monoclinic CdSn2Cl6 (C2/m) by r²SCAN → r2SCAN band gap without spin-orbit coupling 3.22 eV
monoclinic LiSrInAs2 (C2/m) by r²SCAN → r2SCAN band gap without spin-orbit coupling 0.55 eV
VOF3 (Cm) by r²SCAN → r2SCAN band gap without spin-orbit coupling 3.45 eV
orthorhombic Ba4CaCu2O6(CO3) (Amm2) by r²SCAN (remark: Its Cu is formally divalent, but has no moment here. Opposed spins weren't tried, and may lie lower and have a far wider gap, so this state and its values may be false) → r2SCAN band gap without spin-orbit coupling 0.57 eV
orthorhombic Ba2ZnBi2 (Ibam) by r²SCAN → r2SCAN band gap without spin-orbit coupling 0.39 eV
PON (I212121) by r²SCAN → r2SCAN band gap without spin-orbit coupling 5.81 eV
orthorhombic palladium tetrafluoride (P212121) by r²SCAN → r2SCAN band gap without spin-orbit coupling 1.06 eV
orthorhombic Cs2KScSb2 (Ibam) by r²SCAN → r2SCAN band gap without spin-orbit coupling 1.44 eV
C12H9O3PSe (R3c) by r²SCAN → r2SCAN band gap without spin-orbit coupling 3.38 eV
MgHgZnF6 (P-31c) by r²SCAN → r2SCAN band gap without spin-orbit coupling 2.92 eV
monoclinic HgGa2Se2S2 (C2) by r²SCAN → r2SCAN band gap without spin-orbit coupling 1.67 eV
KC6O3NH2Cl2 (P-1) by r²SCAN → r2SCAN band gap without spin-orbit coupling 1.51 eV
orthorhombic antimony phosphate (Pnma) by r²SCAN → r2SCAN band gap without spin-orbit coupling 4.32 eV
tetragonal Cs2Yb2BiP (P4mm) by r²SCAN → r2SCAN band gap without spin-orbit coupling 0.12 eV
monoclinic Cs3GaO3 (C2/m) by r²SCAN → r2SCAN band gap without spin-orbit coupling 3.45 eV
hexagonal lead selenide (P63/mmc) by r²SCAN → r2SCAN band gap without spin-orbit coupling 1.46 eV; vs experiment: PbSe (Fm-3m): band gap 0.27 eV (powder, diffuse reflectance)
monoclinic CuCd2GaS4 (Cm) by r²SCAN → r2SCAN band gap without spin-orbit coupling 0.28 eV
orthorhombic BaSr2PbS4 (Imma) by r²SCAN → r2SCAN band gap without spin-orbit coupling 2.77 eV
orthorhombic La3O2F5 (Pnma) by r²SCAN → r2SCAN band gap without spin-orbit coupling 5.62 eV
orthorhombic LiY(CN2)2 (Pbcn) by r²SCAN → r2SCAN band gap without spin-orbit coupling 4.03 eV
Ca2BiH (P4/nmm) by r²SCAN → r2SCAN band gap without spin-orbit coupling 0.67 eV
monoclinic Ba4SnI4 (C2/m) by r²SCAN → r2SCAN band gap without spin-orbit coupling 0.36 eV
BaYAgO3 (P21/m) by r²SCAN → r2SCAN band gap without spin-orbit coupling 2.69 eV
cubic Fr2BiInI6 (Fm-3m) by r²SCAN → r2SCAN band gap without spin-orbit coupling 0.29 eV
Na2Au2P2S6 (C2) by r²SCAN → r2SCAN band gap without spin-orbit coupling 2.16 eV
monoclinic Tl2SnCl2F4 (C2/m) by r²SCAN → r2SCAN band gap without spin-orbit coupling 3.76 eV
Rb2HgSnBr6 (R-3) by r²SCAN → r2SCAN band gap without spin-orbit coupling 0.66 eV
Ag3AsSe4 (Pmn21) by r²SCAN → r2SCAN band gap without spin-orbit coupling 0.35 eV
triclinic NbSe2IBr (P-1) by r²SCAN → r2SCAN band gap without spin-orbit coupling 1.15 eV
BaSr5S6 (C2/m) by r²SCAN → r2SCAN band gap without spin-orbit coupling 2.82 eV
tetragonal Cd4AsTe2I (I-42m) by r²SCAN → r2SCAN band gap without spin-orbit coupling 1.15 eV
orthorhombic Rb2AgNbS4 (Fddd) by r²SCAN → r2SCAN band gap without spin-orbit coupling 2.48 eV